1. tetragonal CHf<sub>2</sub>N<sub>2</sub>Ta [I4mm], on the lattice of Hf2ZrCN2: HSE12s+SOC theoretical bandgap 0.00 eV
2. cubic Mg<sub>2</sub>ScZn [F-43m]: r2SCAN meta-GGA λ<sub>e</sub>-ph 0.265, average distance an electron travels between collisions at 300 K 10.47 nm
3. orthorhombic Pd<sub>2</sub>Ta [Immm]: PET-OMat-S (machine-learned potential) average volume per atom 15.9 Å³/atom; vs experimental value: volume 15.36 Å³/atom (diffraction)
4. tetragonal CoFe<sub>2</sub> [I4/mmm], at 12 GPa: GGA-PBEsol average volume per atom 10.5 Å³/atom
5. tetragonal AsGeHf [P4/nmm]: r2SCAN meta-GGA room-temperature resistivity 20.4 μΩ·cm
6. monoclinic Al<sub>3</sub>GaP<sub>3</sub>Sb [Cm], -3% uniaxial strain along [010]: HISS (remark: without LO-TO splitting) highest Γ-point phonon frequency 445 cm-1
7. cubic BaO<sub>3</sub>W [Pm-3m]: GGA-PBEsol lowest q = 0 optical phonon frequency ν<sub>opt</sub> (minus sign if imaginary) 122.8 cm-1
8. AgInSnSe4 [I-4]: PET-OMat-S (machine-learned potential) ΔE<sub>f</sub> -0.39 eV per atom
9. tetragonal CaNiSn [P4/nmm]: PET-OMat-S (machine-learned potential) G<sub>Hill</sub> 23.73 GPa, polycrystalline Young's modulus (Hill) 62.03 GPa, elastic tensor component C<sub>11</sub> 104.2 GPa, elastic tensor component C<sub>12</sub> 24.90 GPa, elastic tensor component C<sub>13</sub> 36.47 GPa, elastic tensor component C<sub>33</sub> 79.49 GPa
10. cubic Br<sub>3</sub>Ca<sub>3</sub>P [Pm-3m], -0.5% uniaxial strain along [001]: DFT-LDA theoretical bandgap 1.29 eV
11. CsRbK2I4 [P2/m]: HSE06 hybrid DFT lowest q = 0 optical phonon frequency ν<sub>opt</sub> (minus sign if imaginary) 26.12 cm-1
12. alpha-GaTe, +4.5% uniaxial strain along [010], other dimensions held: HSE06+D3(BJ) theoretical bandgap 1.33 eV; vs experimental value: unstrained GaTe (C2/m): band gap 1.67 eV (optical absorption and photoluminescence)
13. BaGaAlSe4 [P4/nbm]: r²SCANh theoretical bandgap 2.93 eV
14. rhombohedral Cu<sub>2</sub>LaO<sub>6</sub>Y [R32]: r2SCAN meta-GGA density 6.758 g cm⁻³, mean nearest-neighbour distance 2.023 angstrom, lattice parameter a 5.455 angstrom, unit-cell parameter c 12.90 angstrom, avg. distance from La to its 9 NNs 2.608 angstrom, avg. distance from Y to its 9 NNs 2.544 angstrom
15. orthorhombic Hf<sub>3</sub>InTi<sub>2</sub> [Cmmm], at 6 GPa: r2SCAN meta-GGA longest Ti bond length in the first coordination shell 3.107 angstrom, volume change -4.910 %
16. tetragonal Mg<sub>2</sub>N<sub>2</sub>Zn [I4/mmm], -3.6% biaxial strain in the (100) plane: HSE06 hybrid DFT theoretical bandgap 0.88 eV
17. cubic F<sub>6</sub>PbRb<sub>2</sub>Zn [Fm-3m], at 2.5 GPa: r2SCAN meta-GGA average volume per atom 16.8 Å³/atom
18. orthorhombic Al<sub>4</sub>BaS<sub>4</sub>Se<sub>4</sub>Sr [C222], at 6 GPa: HSE06 hybrid DFT theoretical lowest direct band-gap energy E<sub>dir</sub> 4.290 eV
19. BaSrO2 [Pbcm], 2 + 2 superlattice: r2SCAN meta-GGA average volume per atom 18.7 Å³/atom
20. orthorhombic Ag<sub>4</sub>CaP<sub>2</sub> [Cmmm], at 2.5 GPa: HSE06 hybrid DFT lowest q = 0 optical phonon frequency ν<sub>opt</sub> (minus sign if imaginary) 73.61 cm-1
21. cubic LiNiSiY [F-43m]: AM05 (remark: without LO-TO splitting) highest Γ-point phonon frequency 413 cm-1
22. tetragonal B<sub>2</sub>Ga<sub>2</sub>NSr [I4/mmm]: r2SCAN meta-GGA density 5.384 g cm⁻³, mean nearest-neighbour distance 1.939 angstrom, lattice parameter a 3.821 angstrom, unit-cell parameter c 11.10 angstrom, average of the 4 shortest interatomic distances from the Ga site 2.345 angstrom
23. AlBAsSb [R3m]: HSE06 hybrid DFT (remark: doubtful: it includes the strain energy of another functional's geometry) ΔE<sub>f</sub> 0.28 eV per atom
24. orthorhombic Ag<sub>2</sub>Se<sub>3</sub>Sn [Imm2]: rev-vdW-DF2 DOS near E<sub>F</sub> (about ±0.2 eV) 0.142 states/eV per atom, G<sub>Hill</sub> 9.97 GPa, polycrystalline Young's modulus (Hill) 27.83 GPa, Poisson's ratio from the Hill-averaged bulk and shear moduli 0.395, polycrystalline longitudinal sound velocity 3.236 km/s, v<sub>t</sub> (polycrystal) 1.348 km/s